When unstrained SrSnO3 (Pnma) is measured, the band gap is 4.1 eV. Calculations on cubic SrSnO3 (space group Pm-3m, cubic) ((111) biaxial strain, ε = +1.5%) with HSE06 (remark: doubtful: two programs disagree under PBEsol) yield a theoretical band-gap energy of 2.85 eV.
With HSE06, we obtain for Ca4NiO6 (space group R-3c, rhombohedral) a theoretical band-gap energy of 2.91 eV.
With HSE12, we obtain for Ag8Ni (space group I4/mmm, tetragonal) ((001) biaxial strain, ε = -1.5%) a theoretical band-gap energy of 0.00 eV.
Calculations on HfPd2Se6 (space group C2/m, monoclinic) ((010) biaxial strain, ε = +2%) with HISS yield a theoretical band-gap energy of 0.67 eV.
With mBJ, we obtain for In6GaP7 (space group R3, rhombohedral) a theoretical band-gap energy of 1.68 eV.
Calculations on BaSrRhH5 (space group Imm2, orthorhombic) with LDA yield a theoretical band-gap energy of 0.49 eV.
With SCAN, we obtain for GaBi (space group Pm-3m) a theoretical band-gap energy of 0.00 eV.
Calculations on La3Mn2O7 (space group I4/mmm) with HSE06 yield a theoretical band-gap energy of 0.00 eV.
Calculations on Ir7Sn (space group Fm-3m) (+2.4% uniaxial strain along [110], other dimensions held) with HSE12 yield a theoretical band-gap energy of 0.00 eV.
With HSE06+D3(BJ), we obtain for TiNb3S4Se4 (space group P3m1, trigonal) (6 GPa) a theoretical band-gap energy of 0.00 eV.
With HSEsol, we obtain for KNaPH (space group P3m1, trigonal) (uniaxial strain ε = +1.5% along [11-20]) a theoretical band-gap energy of 1.69 eV.
With AM05, we obtain for Mn2N (space group Pnnm) a theoretical band-gap energy of 0.00 eV.
Calculations on Cu2Ga2S3Te (space group C2, monoclinic) with DD-RSH-CAM yield a theoretical band-gap energy of 2.02 eV.
With HSE06@PBE, we obtain for In2TaNbO8 (space group P2, monoclinic) a theoretical band-gap energy of 5.27 eV.
With r2SCAN+rVV10, we obtain for TiRe2S4Se2 (space group P3m1) (at 1 GPa) a theoretical band-gap energy of 0.00 eV.
Calculations on AgGe2Te3 (space group C2/c, monoclinic) (biaxially strained by +2% in the (010) plane, cell otherwise fixed) with PBEsol yield a theoretical band-gap energy of 0.00 eV.
Calculations on Hf2MoAs6 (space group C222, orthorhombic) (lattice fixed to that of Nb2MoAs6) with r2SCAN yield a theoretical band-gap energy of 0.00 eV.
With HSE06, we obtain for Li2NiBr5 (space group Cm, monoclinic) ((010) biaxial strain, ε = +0.8%) a theoretical band-gap energy of 1.00 eV.
Calculations on MgCdTe2 (space group P-4m2) with r2SCAN yield a theoretical band-gap energy of 2.00 eV.
With HSE06, we obtain for KVCl6 (space group F-43m, cubic) a theoretical band-gap energy of 1.99 eV.
With B3PW91, we obtain for CH4N2S (space group Pmc21) a theoretical band-gap energy of 4.97 eV.
Experiment gives Cu3SbS4 (famatinite, I-42m) a band gap of 0.74 eV (298 K). Calculations on Cu3SbS4 (space group P-43m, cubic) (ordered P-43m structure) with HSE06 yield a theoretical band-gap energy of 0.00 eV.
With HSE06+D3(BJ), we obtain for C26H10N4 (space group P-1, triclinic) (2 GPa) (remark: doubtful: differences from other cells or methods may come from unequal k-meshes, smearings or other settings) a theoretical band-gap energy of 0.89 eV.
Calculations on Cd2IrO4 (space group P2/m, monoclinic) (lattice fixed to that of Mn2IrO4) with vdW-DF-cx yield a theoretical band-gap energy of 0.00 eV.
With N12, we obtain for Ir2Ni (space group P-3m1, trigonal) ((11-20) biaxial strain, ε = +0.75%) a theoretical band-gap energy of 0.00 eV.
With HSE06, we obtain for PrMo2Si2C (space group P4/mmm) (-2.25% biaxial strain in the (001) plane) (remark: 4f levels left out) a theoretical band-gap energy of 0.00 eV.
With HSE06, we obtain for K2Li2HfS4 (space group C2/m, monoclinic) a theoretical band-gap energy of 2.45 eV.
Calculations on Mg2HfTiN4 (space group P1, triclinic) with HSE06 (remark: doubtful: the cells may differ in a second way, such as a distortion that only some of them made, so their differences needn't come from the stated change) yield a theoretical band-gap energy of 1.90 eV.
Calculations on Pb6S5Se (space group C2/m, monoclinic) (uniaxial strain ε = +1.6% along [100]) with M06-SX yield a theoretical band-gap energy of 0.79 eV.
With r2SCAN, we obtain for Ruddlesden–Popper Sr3V2O7 (uniaxial strain ε = +2.4% along [100]) a theoretical band-gap energy of 0.00 eV.
Calculations on CaIn2SiO6 (space group Cc, monoclinic) with PBEsol yield a theoretical band-gap energy of 2.19 eV.
With PBEsol, we obtain for Na5HF4 (space group C2/m, monoclinic) (biaxially strained by +1% in the (010) plane, cell otherwise fixed) a theoretical band-gap energy of 4.03 eV.